Computed values

At the r2SCAN level, MgInAlF6 (space group P312) shows an ε$_{inf}$ of 2.33, an ionic dielectric constant of 10.0, a real part of the refractive index of 1.53, an optical birefringence of 0.001, a sub-bandgap reflectance of 0.043 and a high-frequency polarizability α$_∞$ of 9.96 Å³ per formula unit.
At the r2SCAN+U level, BaCoV2O8 (space group P-3) (at 600 K) shows a cutoff frequency for 50% of the phonon heat transport in 100 nm grains of 83 cm^-1 and a cutoff frequency for 90% of the phonon heat transport in 100 nm grains of 444 cm^-1.
At the r2SCAN level, BaTiAs$_2$O$_8$ (space group C2/m) shows a d$_{NN}$(As–O) of 1.66 angstrom, a d$_{NN}$(Ti–O) of 1.90 angstrom and a d$_{NN}$(Ba–O) of 2.77 angstrom.
According to HSE06, RhY$_2$CaO$_6$ (space group P2$_1$/c) has an ε$_{inf}$ of 4.77, a real part of the refractive index of 2.18, an optical birefringence of 0.092, a sub-bandgap reflectance of 0.138 and a high-frequency polarizability α$_∞$ of 16.7 Å³ per formula unit.
At the r2SCAN+rVV10 level, GeAsTe$_3$ (space group P2$_1$/m) (T = 300 K) shows a median v$_g$ (heat carriers, highest-κ direction) of 1.2 km s⁻¹ and a median heat-carrier lifetime in the most thermally conductive direction of 3.2 ps.
According to r2SCAN, Cd$_2$MgS$_3$ (space group Cmc2$_1$) (T = 300 K) has a lattice heat conductivity of 6.7 W m-1 K-1, a κ$_L$ (isotopically pure) of 6.9 W m-1 K-1, a lattice thermal conductivity including grain-boundary scattering (100 nm grains) of 2.8 W m-1 K-1, a lattice contribution to the thermal diffusivity of 4.3 mm²/s, a constant-volume volumetric heat capacity ρc_v of 1.55 MJ/(m³ K) and a heat-capacity-weighted anharmonic linewidth-to-frequency ratio in percent of 1.4.
At the HSE06 + SOC level, p-type conduction in YSbSe$_3$ (space group P2$_1$/m) shows a Seebeck coefficient α for a doping density of 1e+18/cm³ at 600 K of 556 μV K⁻¹, a Seebeck coefficient α for a doping density of 1e+19/cm³ at 600 K of 359 μV K⁻¹, a Seebeck coefficient α for a doping density of 1e+20/cm³ at 600 K of 173 μV K⁻¹ and a Seebeck coefficient α for a doping density of 1e+21/cm³ at 600 K of 55 μV K⁻¹.
At the r2SCAN + SOC level, GaAgGeSe$_4$ (space group I-4) shows a Seebeck coefficient α at 900 K without doping of -545 μV K⁻¹.
At the r2SCAN level, Cs2KMn(CN)6 (space group P21/c) shows a u$_{rms}$(Cs) along a at 298 K of 0.223 angstrom, an RMS atomic displacement (Cs, b axis, 298 K) of 0.194 angstrom, a 298 K rms displacement ⟨u_c²⟩^(1/2) of cesium atoms of 0.233 angstrom, a u$_{rms}$(K) along a at 298 K of 0.187 angstrom, an RMS atomic displacement (K, b axis, 298 K) of 0.167 angstrom and a 298 K rms displacement ⟨u_c²⟩^(1/2) of potassium atoms of 0.178 angstrom.
According to r2SCAN and r2SCAN+rVV10, As2Te2S (space group P-1) has a highest longitudinal-optic (LO) polar mode frequency of 370 cm^-1.
According to r2SCAN, the Si 2p core level of Ni$_2$CaSi$_2$ (space group I4/mmm) (reference: silicon, in space group 227) has a binding energy below the Fermi energy of 98.39 eV, a binding energy shift ΔE$_B$ of -0.40 eV, an initial-state contribution to the core-level shift of 0.00 eV and a screening contribution to the core-level shift of -0.40 eV.
At the r2SCAN+rVV10 level, Y$_2$Te$_3$ (space group Fddd) shows a constant-volume specific heat capacity at 298 K of 0.216 J/g·K.
According to r2SCAN+rVV10, AuCsS (space group Cmcm) (T = 300 K) has a median speed of the phonons responsible for heat conduction along the hardest heat-flow direction of 1.1 km s⁻¹ and a median lifetime of phonons carrying heat along the worst-conducting direction of 7.8 ps.
At the PBEsol + SOC level, MoTaC (space group P4/nmm) shows a (1/ρ)(dρ/dT) at room temperature of 0.40 % per K, a ρ(77 K) of 3.9 μΩ·cm, a lowest 8 nm nanowire resistivity among the three axes at room temperature of 39 μΩ·cm, a current-weighted electron mean free path at room temperature of 3.6 nm, a τ$_{Drude}$ (300 K) of 5.0 fs and an electronic part of the thermal conductivity at room temperature derived from the electrical resistivity via the W–F law of 26 W m-1 K-1.
According to r2SCAN, Ta$_2$Sm$_2$O$_7$Cl$_2$ (space group C2/m) (T = 300 K) has a median speed of the phonons responsible for heat conduction along the hardest heat-flow direction of 1.9 km s⁻¹ and a median lifetime of phonons carrying heat along the worst-conducting direction of 17 ps.
According to r2SCAN+rVV10, In$_3$AsS$_3$ (space group Cm) has a d$_{NN}$(In–S) of 2.40 angstrom and a d$_{NN}$(In–As) of 2.58 angstrom.
According to r2SCAN+rVV10, CuRb$_2$Cl$_3$ (space group Pnma) has a single-axis rms displacement u$_{rms}$ (Rb, 0 K) of 0.053 angstrom, a single-axis rms displacement u$_{rms}$ (Cu, 0 K) of 0.061 angstrom and a single-axis rms displacement u$_{rms}$ (Cl, 0 K) of 0.062 angstrom.
At the HSE06 level, n-type carriers in ErTlS$_2$ (space group R-3m) shows a Seebeck coefficient α for a doping density of 1e+18/cm³ at 600 K of -659 μV K⁻¹, a Seebeck coefficient α for a doping density of 1e+19/cm³ at 600 K of -461 μV K⁻¹, a Seebeck coefficient α for a doping density of 1e+20/cm³ at 600 K of -265 μV K⁻¹ and a Seebeck coefficient α for a doping density of 1e+21/cm³ at 600 K of -96 μV K⁻¹.
According to r2SCAN + SOC, NaCl-type TbN (remark: The undoped crystal's own electrons and holes change the coefficient by 10 μV/K or more up to 10¹⁹ per cm³ at 600 K and up to 10²⁰ at 900 K, and the second set's often at heavier doping and lower temperature too. Those values, of which some even have their sign reversed, hang on the gap, and on giving electrons and holes the same relaxation time. r2SCAN usually makes a gap too narrow. In the DFT code and without spin-orbit coupling, HSE06 gives these bands a gap of 0.79 eV) has a ratio of electrical conductivity to relaxation time at room temperature without doping of 0.0076 ×10¹⁸ per Ω m s, a ratio of electrical conductivity to relaxation time at 600 K without doping of 0.42 ×10¹⁸ per Ω m s and a ratio of electrical conductivity to relaxation time at 900 K without doping of 2.2 ×10¹⁸ per Ω m s.
At the r2SCAN level, Sc2MoO6 (space group P42/mnm) shows a static dielectric constant κ of 52.4.
According to r2SCAN+rVV10, Ga$_2$MgS$_4$ (space group R-3m) has a maximum phonon frequency of 474 cm^-1, a frequency of the uppermost LO branch as q → 0 of 474 cm^-1, an average phonon frequency ⟨ω⟩ of 236 cm^-1, a Θ$_D$ from the first moment of the phonon DOS of 453 K, a maximum phonon gap of 27 cm^-1 and an energy of zero-point lattice vibrations of 43.9 meV/atom.
According to r2SCAN, tetragonal Mn3Ge (space group I4/mmm) has an average linear TEC at T = 100 K of 12.7 ppm/K, an average linear TEC at T = 200 K of 19.6 ppm/K, an average linear TEC at room temperature of 22.0 ppm/K, an average linear TEC at T = 400 K of 23.0 ppm/K and an average linear TEC at T = 500 K of 24.0 ppm/K.
According to r2SCAN+U and HSE06, MoLa$_3$O$_6$ (space group R-3) has a static dielectric constant κ of 15.0.
According to r2SCAN, Al$_4$Pt$_{13}$Y$_6$ (space group Im-3m) has an average linear TEC at T = 100 K of 6.3 ppm/K, an average linear TEC at T = 200 K of 8.1 ppm/K, an average linear TEC at room temperature of 8.6 ppm/K, an average linear TEC at T = 400 K of 8.8 ppm/K, an average linear TEC at T = 500 K of 8.9 ppm/K and an average linear TEC at T = 700 K of 9.0 ppm/K.
According to r2SCAN + SOC, chalcopyrite BeSiP$_2$ has an a-axis electrical conductivity per relaxation time σ/τ of the undoped material at 900 K of 0.0021 ×10¹⁸ per Ω m s and a σ$_{cc}$/τ at zero doping and T = 900 K of 0.0021 ×10¹⁸ per Ω m s.
According to r2SCAN, Sr$_4$NaB$_3$N$_6$ (space group Im-3m) has a maximum phonon frequency of 1766 cm^-1, a frequency of the uppermost LO branch as q → 0 of 1746 cm^-1, an average phonon frequency ⟨ω⟩ of 426 cm^-1, a Θ$_D$ from the first moment of the phonon DOS of 817 K, a maximum phonon gap of 635 cm^-1 and an energy of zero-point lattice vibrations of 79.2 meV/atom.
At the r2SCAN level, NbLuO$_4$ (space group C2/m) shows an ε$_{inf}$ of 4.05, an ionic dielectric constant of 41.0, a real part of the refractive index of 2.01, an optical birefringence of 0.153, a sub-bandgap reflectance of 0.113 and a high-frequency polarizability α$_∞$ of 10.7 Å³ per formula unit.
According to r2SCAN and r2SCAN+rVV10, SeO2 (space group Cc) has a refractive index n for polarisation along θ = 41° from z, φ = 180° from x of 1.747, a refractive index for light polarized along the b axis of 1.914 and a refractive index n for polarisation along θ = 49° from z, φ = 0° from x of 1.951. In the lab, SeO2 (P42/mbc) shows a refractive index of 1.76 (at 589 nm, in the basal plane).
At the r2SCAN level, Co2FeGa (space group P4/mmm) shows a magnetization M of 1.28 Bohr magnetons per atom. Measurements on Co2FeGa (Fm-3m) find a saturation moment per atom of 1.292 μB.
At the r2SCAN+U and HSE06 level, Ca$_2$Mn$_2$Si$_4$O$_{11}$(OH)$_4$·2H$_2$O (space group C2) shows an elastic stiffness constant C$_{46}$ of 0.0 GPa.
According to r2SCAN+rVV10, InMg$_2$AgSe$_4$ (space group I-42m) has a constant-volume specific heat capacity at 298 K of 0.319 J/g·K.
According to r2SCAN+rVV10, defect chalcopyrite Ga$_2$ZnTe$_4$ (space group I-4) (T = 300 K) has a third-order force as a percentage of the second-order force for classical thermal displacements of 19, a percentage share of four-phonon interactions in the scattering of heat-conducting phonons of 8 and a percentage of κ$_{lat}$ carried by phonon coherences of 1.